Calculated properties

| compound | space group | case | expt. | functional | result |
|---|---|---|---|---|---|
| Mg2Y3Zn | P-3m1, no. 164 | - | - | DFT (r2SCAN) | formation energy -0.2 eV/atom |
| wolframite-type MgO4W | - | - | band gap = 4.06 eV (wolframite, monoclinic) | DFT (PBEsol) | calculated band gap 3.4 eV |
| FeIr4ZnGa2 | P4/mmm | - | - | HISS | calculated band gap 0.0 eV |
| CuInSSe | Pmm2, no. 25 | 1 + 1 superlattice | - | PET-MAD-S 1.6 (machine-learned potential) | shear modulus (Hill average) 22.63 GPa; Young's modulus (Hill average) 60.76 GPa; highest zone-centre vibration of the computed cell 280.5 cm⁻¹; Poisson's ratio (Hill average) 0.343; longitudinal speed of sound in a polycrystal 4.237 km/s; transverse speed of sound in a polycrystal 2.074 km/s |
| GeNi2SiZr | I4mm, no. 107 | 1 + 1 superlattice | - | DFT (r2SCAN) | density of states within about 0.4 eV of the Fermi level 0.589 states/eV per atom |
| Ba2O6PbZr | C2/m, no. 12 | - | - | hybrid DFT (HSE06) | formation energy -2.6 eV/atom |
| LaNNiSi | P4/nmm, no. 129 | - | - | r2SCAN+rVV10 | density of states within about 0.4 eV of the Fermi level 0.431 states/eV per atom |
| Ni6MnBi | Fm-3m | 1 + 1 superlattice | - | DFT (PBEsol) | volume 12 Å³/atom |
| CCoFe | P21212, no. 18 | 2 + 2 superlattice | - | DFT (PBEsol) | volume 9 Å³/atom |
| L12 Co3Nb | Pm-3m, no. 221 | - | - | BLYP | calculated band gap 0.0 eV |
| Ta2S | P4/nmm | - | - | HSE06+D3(BJ) | formation energy -0.8 eV/atom |
| CoGe6NiPdPt3 | Pm, no. 6 | - | - | hybrid DFT (HSE06) | volume 15 Å³/atom |
| FePTa4 | P4/mcc, no. 124 | - | - | DFT (PBEsol) | formation energy -0.5 eV/atom |
| Ge2Y | P6/mmm, no. 191 | - | - | r2SCAN+D3(BJ)+SOC | volume 21 Å³/atom |
| ordered HfZrCSe0.5S0.5 | P-6m2, no. 187 | 3 + 3 superlattice | - | DFT (PBEsol) | density of states within about 0.4 eV of the Fermi level 0.211 states/eV per atom |
| N2Ru | Pnnm, no. 58 | - | - | hybrid DFT (HSE06) | density of states within about 0.4 eV of the Fermi level 0.247 states/eV per atom |